Simulation summary

* ordered TiGa0.5Al0.5 in Pmmm, orthorhombic: DFT-LDA (remark: doubtful: it includes the strain energy of another functional's geometry) energy of formation -0.46 eV per atom
* cubic CsSnBr3 in Pm-3m: DFT (PBEsol) calculated smallest direct gap 0.183 eV
* tungsten mononitride in P63mc, hexagonal: PET-MAD-S 1.6 (machine-learned potential) shear modulus (Hill average) 81.74 GPa, Young's modulus (Hill average) 222.1 GPa, elastic constant C11 342.1 GPa, elastic constant C12 130.1 GPa, elastic constant C13 261.0 GPa, elastic constant C33 609.8 GPa [experiment: WN (phase not stated): Young's modulus 390 GPa (single crystal)]
* hexagonal lanthanum trichloride in P63/m, hexagonal, -1.6% biaxial strain in the (0001) plane: DFT (PBEsol) static permittivity 9.1 [experiment: unstrained LaCl3 (hexagonal, P63/m): static permittivity 9.56 (single crystal, along c, 82 K, IR reststrahlen reflection fit)]
* ordered Mg0.5Zn0.5O in P4/mmm, tetragonal: DFT (PBE) energy of formation -2.02 eV per atom
* ordered YTa0.5Nb0.5O4 in C2, monoclinic, -2% biaxial strain in the (001) plane: SevenNet-l3i5 (machine-learned potential) energy relative to the unstrained cell 6.223 meV/atom, mean in-plane stress, positive in tension -4.121 GPa
* YGaN2 in R-3m, rhombohedral: r2SCAN meta-GGA mean electron mass 0.44 electron masses
* Y2Fe17C3 in R-3m, rhombohedral: WC (remark: doubtful: it includes the strain energy of another functional's geometry) energy of formation -0.10 eV per atom
* MoAg in Pm-3m, cubic: r2SCAN meta-GGA (remark: doubtful: it includes the strain energy of another functional's geometry) energy of formation 1.05 eV per atom
* CoCu in Cmmm, orthorhombic: rev-vdW-DF2 density of states within about 0.2 eV of the Fermi level 1.052 states/eV per atom, mean Fermi velocity 3.093 10⁵ m/s, spin polarisation near the Fermi level -68.27 %, largest spin moment on one atom 1.622 μB
* HfPdTe4 in P2/m: r2SCAN meta-GGA density of states within about 0.2 eV of the Fermi level 0.409 states/eV per atom
* rubidium fluoride in Pm-3m, cubic: PBE+D3(BJ) calculated smallest direct gap 6.076 eV [experiment: RbF (rock salt, Fm-3m): band gap 10.3 eV (mostly low-temperature values)]
* AgInPCl in P3m1, trigonal, +4.5% biaxial strain in the (10-10) plane, other dimensions held: DFT (PBE) energy relative to the unstrained cell 24.22 meV/atom, mean in-plane stress, positive in tension 2.524 GPa
* AgBiO2 in R-3m, rhombohedral, on the lattice of NaBiO2: DFT-LDA density of states within about 0.2 eV of the Fermi level 0.064 states/eV per atom
* TaCl2I2 in Immm, orthorhombic: r2SCAN+D3(BJ) lattice constant a 7.510 Å, lattice constant b 8.203 Å, lattice constant c 9.845 Å, density 5.538 g/cm³, mean distance to the nearest neighbour 2.522 Å, shortest distance from I to its first shell of neighbours 2.753 Å [experiment: a = 7.485 Å (single crystal, 295 K, single-crystal X-ray diffraction, on the paper's own axes)]
* NiAs-type chromium(II) telluride, -3% biaxial strain in the (0001) plane: DFT-LDA density of states within about 0.2 eV of the Fermi level 0.709 states/eV per atom, mean Fermi velocity 3.707 10⁵ m/s, spin polarisation near the Fermi level 32.39 %, largest spin moment on one atom 3.533 μB [experiment: unstrained CrTe (NiAs type, P63/mmc): ordered moment 2.45 μB (for Cr)]
* W5Co in Cmmm, orthorhombic: DFT (PBE) calculated band gap 0.00 eV
* alpha-hafnium metal: DFT-LDA density of states within about 0.2 eV of the Fermi level 0.831 states/eV per atom, mean Fermi velocity 3.822 10⁵ m/s
* NbSF2 in P4/mmm: DFT (PBE) (remark: doubtful: it includes the strain energy of another functional's geometry) energy of formation -2.07 eV per atom
* Ga3As2Sb in I-4m2, tetragonal: DFT (PBE) (remark: doubtful) shear modulus (Hill average) 33.03 GPa, Young's modulus (Hill average) 82.76 GPa, elastic constant C11 102.6 GPa, elastic constant C12 25.74 GPa, elastic constant C13 39.12 GPa, elastic constant C33 88.88 GPa
* NbW2Si6 in C222, +2% uniaxial strain along [100]: PW91 density of states within about 0.2 eV of the Fermi level 0.249 states/eV per atom
* TaVCo2 in P4/mmm, tetragonal: DFT (PBEsol) energy of formation -0.16 eV per atom
* MnFe in P-6m2: r2SCAN meta-GGA (remark: without LO-TO splitting) top optical phonon 253 cm⁻¹
* GeSb2Se2Te2 in R-3m, rhombohedral: MACE-MPA-0 (machine-learned potential) energy of formation -0.01 eV per atom